{"compound": "Mg2AsP7", "space_group": "P1", "system": "-1% biaxial strain in the (001) plane", "method": "HSE", "calculated band gap [eV]": 1.0}
{"compound": "ordered In0.75Al0.25P", "space_group": "I-42m", "system": "(100) plane strained biaxially by -2.4%, remaining dimensions unchanged", "method": "r2SCAN+D3(BJ)-ATM", "orientationally averaged electronic relative permittivity ε_r,∞": 8.693, "orientationally averaged refractive index in the long-wavelength limit": 2.948}
{"compound": "LaAuS2", "space_group": "Pmma", "method": "r²SCAN", "cell volume per atom [Å³/atom]": 25}
{"compound": "MnCo2Al4", "space_group": "R-3m", "method": "GGA-PBEsol", "remark": "not the ground state", "compression modulus [GPa]": 149}
{"compound": "Rh2O3(II)-type gallium oxide", "system": "uniaxial strain ε = -2% along [001]", "method": "HSE", "longest center-to-vertex distance in the O coordination polyhedron [Å]": 2.167, "⟨ε_⊥⟩ [%]": 0.617}
{"compound": "SnC (tin carbide)", "space_group": "Imm2", "system": "in the GeC lattice", "method": "rMS-RPBEl", "electronic DOS in a window of about ±0.2 eV centered on the Fermi energy [states/eV per atom]": 0.135}
{"compound": "CrB-type vanadium monoboride", "method": "PET-OMAD-S (machine-learned potential)", "E_f [eV per atom]": -0.9, "observed": "formation enthalpy = -138.49 kJ/mol, or -0.71768 eV/atom (298 K)"}
{"compound": "VTa2W3", "space_group": "P4/mmm", "system": "in the TiTa2W3 lattice", "method": "GGA-PBEsol", "resistivity ρ at 300 K [uOhm cm]": 8}
{"compound": "vacancy-ordered double perovskite rubidium hexachlorotitanate", "space_group": "Fm-3m", "method": "r2SCAN+SOC", "cell volume per atom [Å³/atom]": 28, "observed": "volume = 27.13 Å³/atom (diffraction)"}
{"compound": "Sc2Co3Ga", "space_group": "R-3m", "system": "uniaxial strain ε = -0.5% along [1-100]", "method": "r²SCAN", "lattice parameter a [Å]": 4.988, "lattice parameter c [Å]": 11.52, "theoretical density [g/cm³]": 6.734, "nearest-neighbor distance averaged over all atoms [Å]": 2.533, "shortest center-to-vertex distance in the Ga coordination polyhedron [Å]": 2.401, "longest center-to-vertex distance in the Ga coordination polyhedron [Å]": 2.401}
{"compound": "ordered In0.25Ga0.5Al0.25As", "space_group": "I-42m", "method": "r2SCAN+SOC", "calculated band gap [eV]": 0.9}
{"compound": "Zn2Cd3S3Se2", "space_group": "R3m", "method": "OFR2", "calculated band gap [eV]": 0.7}